First-principles data

We ran r²SCAN on delta1-MoN and found that its lowest optical phonon at the zone centre (negative if imaginary) is 495.6 cm⁻¹.

We ran rev-vdW-DF2 on Ga2 Ge3 Te6 in R3m, #160 (under biaxial strain of +2% in the (0001) plane) and found that its volume is 28 Å³ per atom.

We ran LDA on HfZr3Se8 in P-4m2 (at 1.5 GPa) and found that its lattice constant a is 4.527 Å, its lattice constant c is 13.05 Å, its density is 6.732 g/cm³, its mean distance to the nearest neighbour is 2.639 Å, its shortest distance from Hf to its first shell of neighbours is 2.631 Å and its longest distance from Hf to its first shell of neighbours is 2.953 Å.

When HgCdSeTe in P4/mmm is calculated with LDA, the theoretical band gap is 0.0 eV.

We ran LDA on NaAg2PS4 in I-4 and found that its volume is 21 Å³ per atom.

When Al4TeSeS2 in P3m1 is calculated with PBE+D3(BJ) (remark: without LO-TO splitting), the highest zone-center phonon is 469 cm⁻¹.

When Br1 Gd1 O1 in P4/nmm, #129 (under biaxial strain of -3% in the (001) plane) is calculated with SevenNet-l3i5+D3(BJ) (machine-learned potential), the lowest optical phonon at the zone centre (negative if imaginary) is 76.35 cm⁻¹.

When Mn2 O8 S1 Se1 in Amm2, #38 (under biaxial strain of +2% in the (001) plane) is calculated with CHGNet 0.3.0 (machine-learned potential), the energy relative to the unstrained cell is 2.647 meV/atom and the mean in-plane stress, positive in tension is 1.523 GPa.

When Zr2MoCN2 in P3m1 is calculated with PET-MAD-S 1.6 (machine-learned potential) (remark: without LO-TO splitting), the highest zone-center phonon is 641 cm⁻¹.

When Au5 V1 Y3 in R-3, #148 is calculated with GGA-PBE, the formation energy is -0.7 eV per atom.

When Ga1 S1 in F-43m, #216 is calculated with PET-OMat-S (machine-learned potential) (remark: doubtful: it includes the strain energy of another functional's geometry), the energy relative to the R-3m structure is 434.8 meV/atom.

When β-Li3PO4 is calculated with HSEsol, the theoretical smallest direct gap is 7.736 eV. Experiment gives Li3PO4 (Pnma) an optical gap of 8.16 eV (single crystal, 293 K, optical absorption edge at K = 100 cm-1).

We ran GGA-PBEsol on N6 Sc5 Y1 in C2/m, #12 and found that its formation energy is -2.0 eV per atom.

When Hf1 N2 V1 in P4/mmm, #123 (ferromagnetic) is calculated with GGA-PBEsol, the volume is 10 Å³ per atom.

We ran WC on N2 Si1 Zn1 in P3m1, #156 and found that its hole mass (harmonic mean over directions) is 0.612 m_e.

We ran GGA-PBE on ordered Au2S0.5Se0.5 in Amm2, #38 and found that its lowest optical phonon at the zone centre (negative if imaginary) is -78.70 cm⁻¹.

We ran GGA-PBEsol on Co2 Ni1 Si6 in I4/mmm, #139 (under biaxial strain of +2.4% in the (001) plane) and found that its density of states within about 0.2 eV of the Fermi level is 0.245 states/eV per atom, its energy relative to the unstrained cell is 10.01 meV/atom and its mean in-plane stress, positive in tension is 5.196 GPa.

We ran GGA-PBEsol on ordered Hf0.5Ti0.5Se2 in P21/m, #11 and found that its lowest optical phonon at the zone centre (negative if imaginary) is 39.80 cm⁻¹.

When Al2 La1 O6 Y1 in P4/mmm, #123 (pressure: 1.5 GPa) is calculated with PBE0@PBE, the theoretical smallest direct gap is 6.051 eV.

We ran GGA-PBE on cubic BaCl2 in Fm-3m (-1.5% uniaxial strain along [001]) and found that its volume is 33 Å³ per atom. In experiments on unstrained BaCl2 (Fm-3m), the volume is 32.95 Å³/atom (diffraction).

We ran AM05 on rocksalt TiN in Fm-3m, #225 and found that its elastic constant C44 is 165.3 GPa, its Poisson's ratio (Hill average) is 0.233, its longitudinal speed of sound in a polycrystal is 10.13 km/s, its transverse speed of sound in a polycrystal is 5.980 km/s and its elastic Debye temperature is 937.9 K. As measured, it has a C44 of 170 GPa (cubic), a Poisson's ratio of 0.25, a longitudinal speed of sound of 9.4 km/s (Brillouin scattering), a transverse speed of sound of 5.72 km/s (Brillouin scattering) and a Debye temperature of 650 K.

When RuVO4 in Cmmm (+0.5% biaxial strain in the (001) plane) is calculated with GGA-PBEsol, the lattice constant a is 6.553 Å, the lattice constant b is 6.654 Å, the lattice constant c is 2.735 Å, the density is 6.015 g/cm³, the mean distance to the nearest neighbour is 1.906 Å and the shortest distance from V to its first shell of neighbours is 1.894 Å.

When Ge4SSe7 in C2 (+1% biaxial strain in the (010) plane) is calculated with PBE+D3(BJ) (remark: doubtful: it relaxed to a cell whose proportions differ from the given one's by over 8%), the energy relative to the unstrained cell is 0.949 meV/atom and the mean in-plane stress, positive in tension is 0.574 GPa.

We ran GGA-PBEsol on Al1 In2 Sb3 in P-3m1, #164 and found that its volume is 26 Å³ per atom.